Calculated properties

Formula & Space group & System & Theory & Result & measured \\
\hline
orthorhombic germanium monosulfide & Pnma & - & DFT-HSE06 & calculated least direct gap 1.79 eV & smallest direct gap 1.7 eV (single crystal, 20 K, photoreflectance) \\
BaRuP & P4/mmm & without spin polarization & r2SCAN+rVV10 & volume 26.7 Å³ per atom & - \\
NaLiZnS2 & P3m1 & - & DFT-r2SCAN & formation energy -1.26 eV per atom & - \\
cubic cesium lithium molybdate & - & - & DD-r2SCANH with spin-orbit coupling & excess of the least direct gap over the band gap by DD-r2SCANH 0.00 eV & - \\